Computed values

DFT-LDA gives MgSnS₂ (No. 123) (remark: doubtful: it includes the strain energy of another functional's geometry) an energy relative to the Pmmm order of 30.11 meV/atom.
TPSS gives Ca₂HfNb₃Ir₄ (No. 21) (remark: doubtful: it includes the strain energy of another functional's geometry) a formation energy of -0.42 eV per atom.
GGA-PBEsol gives Ca₂PdIrIn (No. 47) (remark: doubtful: the average over energy may be far from the value at the Fermi level itself, and can even change the other way) a density of states within about 0.4 eV of the Fermi level of 0.466 states/eV per atom.
mTASK gives NaGeSb (No. 186) a calculated band gap of 1.15 eV.
HSE06 hybrid DFT predicts that Bi₈Te₃ (No. 166) (ε_biax = -1.5% in the (0001) plane, all other strains zero) has a calculated band gap of 0.00 eV.
r2SCAN meta-GGA gives Ba₃Ti₂O₃S₄ (No. 173) a density of 4.113 g/cm³, a mean distance to the nearest neighbour of 2.210 Å, a lattice constant a of 10.18 Å, a lattice constant c of 6.159 Å and a mean distance from the Ti site to its first shell of neighbours of 2.255 Å.
TM predicts that Ca₃Au₂AgTl₃ (No. 189) ((0001) plane strained biaxially by -1.5%) has a calculated band gap of 0.00 eV.
GGA-PBEsol gives Y₆In₃O₂ (No. 139) a density of states within about 0.4 eV of the Fermi level of 0.543 states/eV per atom, a shear modulus (Hill average) of 32.03 GPa, a Young's modulus (Hill average) of 83.63 GPa, an elastic constant C11 of 115.2 GPa, an elastic constant C12 of 56.38 GPa and an elastic constant C13 of 48.74 GPa.
r2SCAN meta-GGA gives Ga2Se3S2 (Cm) a shear modulus (Hill average) of 24.02 GPa, a Young's modulus (Hill average) of 54.20 GPa, a Poisson's ratio (Hill average) of 0.128, a longitudinal speed of sound in a polycrystal of 3.588 km/s and a transverse speed of sound in a polycrystal of 2.344 km/s.
r2SCAN meta-GGA gives Ti2V2CN3 (Cmmm) (+3.6% uniaxial strain along [001], other dimensions held) a density of states within about 0.2 eV of the Fermi level of 0.482 states/eV per atom and a uniaxial stress, positive in tension of 17.86 GPa.
rev-vdW-DF2 gives V₂Sn₂S₅Se₃ (No. 6) a formation energy of -0.59 eV per atom.
HSEsol gives C4H8N10O8 (P-1) (at 6 GPa) a calculated smallest direct gap of 3.666 eV and a hole mass (harmonic mean over directions) of 2.857 m_e.
HSE06 hybrid DFT predicts that lithium nitridoferrate(II) (No. 71) (remark: doubtful: it includes the strain energy of another functional's geometry) has a formation energy of -0.25 eV per atom.
GGA-PBEsol gives BaIn₂ (No. 191) a volume of 32.2 Å³ per atom.
MS2 predicts that MnBi₂O₆ (No. 162) (remark: not the ground state) has a net magnetic moment of 0.30 μB per atom.
r2SCAN+rVV10 gives IrCo₅ (No. 189) a density of states within about 0.2 eV of the Fermi level of 0.742 states/eV per atom, a spin polarisation near the Fermi level of -64.35 % and a largest spin moment on one atom of 1.921 μB.
r2SCAN+D3(BJ) gives C₄H₄As₈ (No. 14) (at 6 gigapascals) a longest distance from As to its first shell of neighbours of 2.721 Å and a change in volume of -19.41 %.
optB88-vdW predicts that LaCoZn (No. 189) has a density of states within about 0.2 eV of the Fermi level of 0.697 states/eV per atom.
TASK gives BaSrAg₂Sb₂ (No. 164) a hole mass (harmonic mean over directions) of 0.111 m_e.
r2SCAN meta-GGA gives SrMnSn₃ (No. 221) (remark: not the ground state) a density of 5.956 g/cm³, a mean distance to the nearest neighbour of 2.805 Å, a lattice constant a of 5.180 Å and a mean distance from the Sn site to its 2 nearest neighbours of 2.590 Å.
GGA-PBEsol predicts that UReB₃ (No. 194) (remark: without LO-TO splitting) has a highest zone-center phonon frequency of 965 cm⁻¹.
r2SCAN meta-GGA gives TaTi₄W₅ (No. 123) a formation energy of 0.09 eV per atom.
rVV10 predicts that C₂I₄O₂Pt₂ (No. 15) ((001) plane strained biaxially by -2.25%) (remark: doubtful) has a mean electron effective mass of 1.71 electron masses.
vdW-DF3-opt2 predicts that Ru2NiAl2 (I4mm) (-2.4% uniaxial strain along [001]) has a density of states within about 0.2 eV of the Fermi level of 1.088 states/eV per atom.
HSE06+D3 gives C4H7N3S2 (P21/c) a mean distance from the S site to its first shell of neighbours of 1.682 Å.
GGA-PBEsol predicts that Fe₇Pt (No. 65) has a density of 10.37 g/cm³, a mean distance to the nearest neighbour of 2.408 Å, a lattice constant a of 2.856 Å, a lattice constant b of 4.134 Å, a lattice constant c of 15.89 Å and a mean distance from the Pt site to its 8 nearest neighbours of 2.560 Å.
GGA-PBEsol predicts that Sr₂Se₃ (No. 2) has a mean electron effective mass of 0.30 electron masses.
DFT-LDA predicts that Mg₅Ag₆In (No. 71) (remark: doubtful: it includes the strain energy of another functional's geometry) has a formation energy of -0.24 eV per atom.
GGA-PBEsol predicts that MgAl₂Te₄ (No. 40) has a calculated band gap of 1.02 eV.
B3PW91 gives CaH2 (Fm-3m) (remark: doubtful: it includes the strain energy of another functional's geometry) an energy relative to the P63/mmc structure of -49.49 meV/atom.
HSE06 hybrid DFT predicts that Mn₂CoAl (No. 216) has a net magnetic moment of 2.02 μB per atom. When Mn2CoAl (F-43m) is measured, the saturation moment per atom is 0.5 μB (polycrystal, 5 K, SQUID magnetometry).
HSE06 hybrid DFT gives ordered Mg₀.₇₅Cd₀.₂₅O (No. 65) (remark: doubtful) a hole mass (harmonic mean over directions) of 0.967 m_e.